Q: What does PBE0 give for Sr2Br3F13 [P-1, triclinic]?
A: The calculated energy band gap is 6.00 eV.

Q: What does DD-r²SCANH with spin-orbit coupling give for ZnBeS2 [I-42d, tetragonal]?
A: The calculated energy band gap is 4.68 eV.

Q: What does HSEsol give for RaGeO3 [P6_3/mmc, hexagonal]?
A: The calculated energy band gap is 5.38 eV.

Task: estimate the HSE06 result for Cs2TlNd3Te6 [C2/m, monoclinic] (remark: 4f levels left out).
Answer: calculated energy band gap 1.95 eV

Q: What does r2SCAN give for ZnTcO3 [R3c]?
A: The calculated energy band gap is 1.46 eV.

Q: What does HSE06 give for SiS [Pnma, orthorhombic]?
A: The calculated energy band gap is 0.77 eV.

Q: What does DD-RSH-CAM with spin-orbit coupling give for RbSc2F7 [Cmmm, orthorhombic]?
A: The calculated energy band gap is 12.78 eV.

Q: What does HSEsol give for BeHgGeSiAs4 [I-4, tetragonal]?
A: The calculated energy band gap is 1.11 eV.

Q: What does r²SCAN+rVV10 give for GaSbSe [Pnma, orthorhombic]?
A: The calculated energy band gap is 1.08 eV.

Task: estimate the HSE06 result for Mg2SnGeN4 [Pmn21].
Answer: calculated energy band gap 2.78 eV

Q: What does HSE06 give for SrLaO2(O2) [Cm, monoclinic]?
A: The calculated energy band gap is 1.76 eV.

Q: What does HSE06 give for RbCuS [P6_3/mmc, hexagonal]?
A: The calculated energy band gap is 1.52 eV.

Task: estimate the r²SCANh result for Bi2BeO4 [Fddd, orthorhombic].
Answer: calculated energy band gap 2.63 eV

Task: estimate the HSE06 result for VS2 [I-42d, tetragonal].
Answer: calculated energy band gap 0.85 eV

Q: What does HSE06 give for Na2AlGeO3N [Pmn21]?
A: The calculated energy band gap is 2.74 eV.

Q: What does HSE06 give for KSnSb [P6_3mc, hexagonal]?
A: The calculated energy band gap is 0.70 eV.
In the lab, KSnSb (P63mc) shows an optical gap of 0.54 eV (from a Tauc plot for an indirect gap, at an unstated temperature, by diffuse reflectance).